crystal	symmetry	system	method	remark	result	observed
MoCo3(111) surface	Pm-3m	8.2-Å-thick slab	DFT (PBEsol)	-	⟨d_NN⟩ 2.414 angstrom; slab thickness d between the centres of the outermost atoms 6.093 angstrom; minimum distance between any two atoms 2.388 angstrom	-
ScGa2Al3N6(010) surface	C2/m	4.5-Å-thick slab	DFT (PBE)	-	WF 4.70 eV	-
V2FePd(110) surface	P4/mmm	7.6-Å-thick slab	DFT (PBEsol)	doubtful	DOS near E_F (about ±0.2 eV) 1.099 states/eV per atom	-
CdI2-type platinum diselenide	-	free-standing 2D crystal, 3L	DFT (LDA)	doubtful	DOS near E_F (about ±0.2 eV) 0.190 states/eV per atom	-
AlBN2(11-20) surface	P3m1	7.2-Å-thick slab	SevenNet-l3i5 (machine-learned potential)	-	surface energy 0.79 J/m2	-
C (carbon)	-	Li substitutional in a sheet, site fraction 1/32	PW91	doubtful	WF 3.42 eV	-
chalcopyrite copper aluminium diselenide(110) surface	-	10.0-Å-thick slab	DFT (PBE)	-	ionization energy 5.33 eV	-
zinc-blende ZnS(110) surface	-	7.7-Å-thick slab	LAK	-	ionization energy 6.46 eV	ionisation energy = 7.5 eV ((110) face, photoemission)
SrHfRu2Si2	P4mm	neutral Hf vacancy, 24-atom cell, from the pure elements	PET-OMAD-S (machine-learned potential)	-	ΔE_f 1.62 eV	-
Rh3Co4Ru5	C2	-	DFT (PBE)	-	DOS near E_F (about ±0.4 eV) 1.141 states/eV per atom; spin polarization ratio near the Fermi energy -3.25 %; highest spin moment of any atom 1.349 μB	-
LiAlSi	P4/nmm	-	DFT (PBEsol)	-	DOS near E_F (about ±0.4 eV) 0.186 states/eV per atom	-
As4S4TeSe	Imm2	-	r2SCAN+D3(BJ)	doubtful	orientationally averaged effective hole mass (harmonic average) 2.377 mₑ	-
SbAsO4	-	free-standing 2D crystal	DFT (r2SCAN)	-	calculated band gap E_g 4.28 eV	-
AuAg	R-3m	-	DFT (PBE)	-	DOS near E_F (about ±0.2 eV) 0.279 states/eV per atom; mean carrier speed at the Fermi energy 13.39 10⁵ m/s	-
rock-salt CdS	Fm-3m	Mn substituting for Cd, 1 in 16	DFT (PBEsol)	-	ΔE_sub 0.25 eV	-
InGa2AlAs4	P-4m2	Ti on the In site, site fraction 1/4	r2SCAN+D3(BJ)	-	total spin moment m_s of the cell 1 μB; highest spin moment of any atom 0.784 μB	-